Within r²SCAN, a sheet of As2Se3 (+0.8% biaxial strain in its plane) (remark: doubtful: it relaxed to a cell whose proportions differ from the given one's by over 8%) is found to have an electron affinity of 3.6 eV.

In experiments on unstrained BaO3Zr (Pm-3m), the volume is 14.73 Å³/atom (diffraction). cubic BaO3Zr in Pm-3m (+1% biaxial strain in the (111) plane) was studied in GGA-PBE, where its volume equals 15 Å³/atom.

C54 Ge2Ti (+4.5% shear strain between [001] and [010]) was studied in GGA-PBEsol, where its density of states within about 0.2 eV of the Fermi level equals 0.358 states/eV per atom, its energy relative to the unstrained cell equals 6.281 meV/atom and its shear stress equals 2.884 GPa.

Within MACE-MPA-0 (machine-learned potential), KMgN2Y in P-4m2 is found to have a bulk modulus of 43 GPa.

Experiment gives O2Sn (P42/mnm) a shear modulus of 98 GPa (polycrystal, 293 K) and a Young's modulus of 233 GPa. rutile O2Sn in P42/mnm was studied in GGA-PBEsol, where its shear modulus (Hill average) equals 71.73 GPa and its Young's modulus (Hill average) equals 190.2 GPa.

CsKTe in F-43m (on the lattice of CsKSe) was studied in HSE06@PBE, where its calculated smallest direct gap equals 3.537 eV.

Within DFT-LDA, MgO2Sr in R-3m is found to have an elastic constant C33 of 260.6 GPa, an elastic constant C44 of 79.98 GPa, a Poisson's ratio (Hill average) of 0.278, a longitudinal speed of sound in a polycrystal of 6.669 km/s, a transverse speed of sound in a polycrystal of 3.700 km/s and an elastic Debye temperature of 528.1 K.

Within GGA-PBEsol, Cd2Zn2STe3 in Cm (on the lattice of Mg2Zn2STe3) is found to have a mean distance to the nearest neighbour of 2.528 Å and a mean distance from the Cd site to its 4 nearest neighbours of 2.705 Å.

AsFeMn in P4/nmm (+0.5% biaxial strain in the (001) plane) was studied in GGA-PBEsol, where its strain normal to the (001) plane equals -0.313 %.

Within DFT-LDA, Cd2ZnTe3 in I-4m2 is found to have a calculated band gap of 0.4 eV.

Within GGA-PBE, Co3Ni3Pd2 in Pm (-2% biaxial strain in the (001) plane) is found to have a longest distance from Ni to its first shell of neighbours of 2.660 Å and a strain normal to the (001) plane of 1.512 %.

ordered W0.5Mo0.5 in Cmmm (+1.5% biaxial strain in the (010) plane, other dimensions held) was studied in GGA-PBE, where its lowest optical phonon at the zone centre (negative if imaginary) equals 125.4 cm⁻¹.

GeHfO8SiZr in I-4 (-0.8% biaxial strain in the (001) plane) was studied in GGA-PBE, where its lattice constant a equals 4.798 Å, its lattice constant c equals 10.71 Å, its density equals 6.712 g/cm³, its mean distance to the nearest neighbour equals 1.792 Å, its shortest distance from O to its first shell of neighbours equals 1.668 Å and its longest distance from O to its first shell of neighbours equals 1.780 Å.

Within GGA-PBE, In2N4ScY in Cm (-2% biaxial strain in the (100) plane) is found to have a calculated smallest direct gap of 1.242 eV.

Within PET-OMat-S (machine-learned potential), CrHfN3W in P3m1 (remark: not the ground state) is found to have a volume of 10 Å³/atom.

rock salt CHf in Fm-3m (+2% biaxial strain in the (001) plane, other dimensions held) was studied in GGA-PBEsol (remark: without LO-TO splitting), where its highest zone-center phonon equals 453 cm-1.

AgNaSe in P4/nmm was studied in PET-MAD-S 1.6 (machine-learned potential), where its elastic constant C44 equals 16.99 GPa, its Poisson's ratio (Hill average) equals 0.305, its longitudinal speed of sound in a polycrystal equals 3.366 km/s, its transverse speed of sound in a polycrystal equals 1.782 km/s and its elastic Debye temperature equals 211.8 K.

Within MS2, TiAg in P-6m2 (at 7.5 GPa) is found to have a density of states within about 0.2 eV of the Fermi level of 1.196 states/eV per atom and a mean Fermi velocity of 2.823 10⁵ m/s.

CrSi in P63/mmc was studied in SCAN, where its density of states within about 0.2 eV of the Fermi level equals 0.311 states/eV per atom, its mean Fermi velocity equals 2.658 10⁵ m/s, its spin polarisation near the Fermi level equals 54.19 % and its largest spin moment on one atom equals 2.346 μB.

ordered Si0.5Sn0.5 in Cm (+1% biaxial strain in the (001) plane) was studied in GGA-PBEsol, where its calculated band gap equals 0.0 eV.

ordered In0.5Ga0.5Te in P4/mmm was studied in GGA-PBEsol, where its bulk modulus equals 51 GPa.

Experimentally, Ge2In2O7 (C2/m) at ambient pressure has a band gap of 4.43 eV. Within HSE06@PBE, monoclinic Ge2In2O7 (at 3 GPa) is found to have a calculated smallest direct gap of 3.595 eV.

Within GGA-PBEsol, InN2Ti in C2/m (+1% uniaxial strain along [010]) is found to have a density of states within about 0.2 eV of the Fermi level of 0.423 states/eV per atom.

HfSSe in P3m1 (+1.5% biaxial strain in the (0001) plane) was studied in PET-OMAD-S+D3(BJ) (machine-learned potential), where its energy relative to the unstrained cell equals 4.047 meV/atom and its mean in-plane stress, positive in tension equals 2.020 GPa.